NiPtBi3 intermetallic in P21/m (-0.75% uniaxial strain along [001]) was studied in HSE06, where its theoretical VBM–CBM gap equals 0.0 eV.

Within rev-vdW-DF2, KNiRhCl6 (potassium nickel rhodium chloride) in P-31m is found to have a net spin moment of 0.2 μ_B/atom.

ordered Pb2SnSe2.5Te0.5 in P3m1 (at 8 GPa) was studied in CAM-B3LYP+SOC, where its volume per atom equals 27 Å³ per atom.

Within GLLB-SC, wurtzite-derived Zn2PN3 (-2.4% uniaxial strain along [100]) is found to have an electron band mass of 0.34 m_0.

In experiments on CaTe (Fm-3m), the volume is 31.93 Å³/atom (diffraction). Within PET-OMAD-S+D3(BJ) (machine-learned potential), CaTe in R-3m is found to have a volume per atom of 38 Å³ per atom.

Within TASK, C9H8ClNO3 in P-1 (remark: doubtful) is found to have an electron band mass of 6.72 m_0.

Within SevenNet-0 (machine-learned potential), FeCo2Ni intermetallic in I-4m2 is found to have a volume per atom of 11 Å³ per atom.

SmNiRuGe2 (samarium nickel ruthenium germanide) in I-4m2 was studied in PBEsol+U (remark: doubtful: the cell isn't fully relaxed), where its density of states within about 0.2 eV of the Fermi energy equals 1.008 states/eV per atom, its DOS spin polarization near EF equals 46.73 % and its max. atomic spin moment ms equals 5.100 μB.

BaCa5O6 (barium calcium oxide) in C2/m (-1.5% biaxial strain in the (001) plane) was studied in r2SCAN (remark: doubtful), where its hole conductivity effective mass (directional harmonic mean) equals 1.257 m_0.

Within MACE-MPA-0 (machine-learned potential), CdCu2O3 in Cmmm is found to have a volume per atom of 12 Å³ per atom.

Within HSE06, CaLa2TiO6 (calcium lanthanum titanium oxide) in R-3 (on the lattice of CaLa2ZrO6) is found to have a theoretical smallest direct gap of 4.790 eV and a median photon energy of the optical transitions of 9.187 eV.

Within vdW-DF-cx, YRu2Zn3 intermetallic in P6/mmm is found to have a density of states within about 0.2 eV of the Fermi energy of 0.687 states/eV per atom.

Within r2SCAN, ordered Hf0.25Zr0.25Ti0.5NbGe in Amm2 is found to have a longest Ge bond length in the first coordination shell of 2.800 Å.

Measurements on Fe3Ga (Pm-3m) find a = 3.701 Å (diffraction). L12 Fe3Ga in Pm-3m was studied in r2SCAN, where its cell parameter a equals 3.641 Å, its calculated density equals 8.162 g/cc, its average nearest-neighbour interatomic distance equals 2.575 Å, its minimum first-shell coordination distance d_min of Fe equals 2.575 Å and its longest Fe bond length in the first coordination shell equals 2.575 Å.

Experiment gives AlPO4 (α-quartz type, P3121) a shear modulus of 33.02 GPa (298 K, Hill average from single-crystal constants, ultrasonic pulse), a Poisson's ratio of 0.09 (298 K, Hill average from single-crystal constants, ultrasonic pulse), a longitudinal speed of sound of 5.29 km/s (298 K, Hill average from single-crystal constants, ultrasonic pulse), a transverse speed of sound of 3.55 km/s (298 K, Hill average from single-crystal constants, ultrasonic pulse) and a Debye temperature of 492.5 K (298 K, from elastic constants, ultrasonic pulse). AlPO4 in Cmcm was studied in SevenNet-l3i5+D3(BJ) (machine-learned potential), where its Hill-averaged shear modulus GH equals 93.00 GPa, its isotropic Young's modulus in the Voigt–Reuss–Hill (VRH) scheme equals 223.2 GPa, its Poisson's ratio from the Hill-averaged bulk and shear moduli equals 0.200, its polycrystalline longitudinal sound velocity equals 8.452 km s⁻¹, its transverse sound velocity vt of the polycrystalline aggregate equals 5.175 km s⁻¹ and its ΘD (elastic) equals 797.0 K.

Within r2SCAN, Ti3NbRu3Co intermetallic in P4mm is found to have a single-crystal elastic constant C13 of 146.4 GPa, a single-crystal elastic constant C33 of 355.3 GPa, a single-crystal elastic constant C44 of 90.57 GPa, a max. atomic spin moment ms of 1.670 μB, a Poisson's ratio from the Hill-averaged bulk and shear moduli of 0.298 and a polycrystalline longitudinal sound velocity of 6.404 km s⁻¹.